Computed values

Pt6PbSb in P4/mmm (+0.75% uniaxial strain along [110]) was studied in RPBE, where its volume equals 17.8 Å³ per atom. Within SevenNet-0 (machine-learned potential), GeNi2 in No. 194 (at a pressure of 3 GPa) is found to have a volume of 11.7 Å³ per atom. In experiments on Be4O7Te (F-43m), the volume is 9.06 Å³/atom (diffraction). Within DFT (PBE), Be4O7Te in No. 216 is found to have a volume of 9.4 Å³ per atom. When unstrained GaLaO3 (R-3c) is measured, the volume is 11.91 Å³/atom (diffraction). rhombohedral GaLaO3 (ε_[0001] = -0.75%, uniaxial) was studied in PET-OMat-S (machine-learned potential), where its volume equals 12.1 Å³ per atom. In the lab, OsSi (P213) shows a volume of 13.22 Å³/atom (diffraction). Within LAK, FeSi-type OsSi is found to have a volume of 13.7 Å³ per atom. Experimentally, PtSi (Pnma) has a volume of 14.95 Å³/atom (diffraction). orthorhombic PtSi in No. 62 was studied in MACE-MPA-0 (machine-learned potential), where its volume equals 15.2 Å³ per atom. Ti3Zn in Pmm2 (-0.75% biaxial strain in the (001) plane) was studied in WC, where its volume equals 15.8 Å³ per atom. Within DFT (PBEsol), Ba2O6PbTi in No. 38 is found to have a volume of 14.5 Å³ per atom. Ga2NP in No. 115 (ε_[100] = -2.4%, uniaxial) was studied in optB88-vdW, where its volume equals 15.7 Å³ per atom. Measurements on CdK2O6Se2 (R-3m) find a volume of 16.14 Å³/atom (298 K, diffraction). Within MACE-MPA-0 (machine-learned potential), CdK2O6Se2 in No. 166 is found to have a volume of 17.2 Å³ per atom. Within DFT (PBE), Heusler GeMnNi2 in No. 225 is found to have a volume of 12.2 Å³ per atom. BiCoO3 in No. 62 was studied in PBE+U, where its volume equals 12.1 Å³ per atom.